First-principles data

Crystal & Symmetry & System & experiment & Theory & Remark & Result \\
\hline
Ni$_{2}$TiZrSi$_{2}$ & R3m, #160 & - & - & SevenNet-0+D3(BJ) (machine-learned potential) & - & lowest optical phonon at the zone centre (negative if imaginary) 99.31 cm⁻¹ \\
PtNbS$_{2}$Se$_{2}$ & Pm, #6 & at p = 3 GPa & - & TPSS & - & calculated band gap 0.00 eV \\
Cs2PdIClBr2 & Pm & - & - & PET-OMat-S (machine-learned potential) & - & shear modulus (Hill average) 4.52 GPa; Young's modulus (Hill average) 11.31 GPa; Poisson's ratio (Hill average) 0.252; longitudinal speed of sound in a polycrystal 1.932 km/s; transverse speed of sound in a polycrystal 1.113 km/s; elastic Debye temperature 103.3 K \\
Fe$_{6}$HfGe$_{6}$ & P6/mmm, #191 & -2.4% equibiaxial strain in (10-10), other strain components zero & - & AM05 & - & net magnetic moment 0.52 μB per atom \\
InMnAsSe & R3m, #160 & - & - & PBEsol+SOC & not the ground state & largest spin moment on one atom 4.292 μB; largest orbital moment on one atom, in size 0.009 μB \\
Sr2Mg2SiGe & P21/m & - & - & r2SCAN+SOC & - & calculated band gap 0.00 eV \\
Ti$_{2}$Ta & Fd-3m, #227 & - & - & PET-OMat-S (machine-learned potential) & without LO-TO splitting & highest zone-center phonon frequency 353 cm⁻¹ \\
Cu3Ni & P63/mmc & - & - & r2SCAN & - & volume 11.2 Å³ per atom \\
CoAg$_{2}$GeSe$_{4}$ & Pmn2$_{1}$, #31 & - & - & BLYP & not the ground state & density of states within about 0.4 eV of the Fermi level 0.468 states/eV per atom; spin polarisation near the Fermi level -44.25 %; largest spin moment on one atom 2.048 μB \\
Mn3GaVSe8 & R3m & - & - & LDA & - & net magnetic moment 0.39 μB per atom \\
Sn$_{8}$PdNi & C222, #21 & - & - & PET-OMat-S (machine-learned potential) & - & bulk modulus 49 GPa \\
Ba2AsBr & R-3m & - & - & LDA & - & mean electron effective mass 0.46 electron masses \\
InB$_{3}$P$_{4}$ & P-4m2, #115 & - & - & MACE-MPA-0 (machine-learned potential) & - & formation energy -0.16 eV per atom \\
TiAu6In & C2/m & - & - & r2SCAN & - & formation energy -0.24 eV per atom \\
Hg$_{3}$Cd$_{4}$S$_{2}$Se$_{5}$ & R3m, #160 & - & - & PET-OMat-S (machine-learned potential) & - & formation energy -0.27 eV per atom \\
C10H6B2F4N4 & C2/m & - & volume 11.02 Å³/atom (295 K, diffraction) & r2SCAN+D3(BJ) & - & volume 10.3 Å³ per atom \\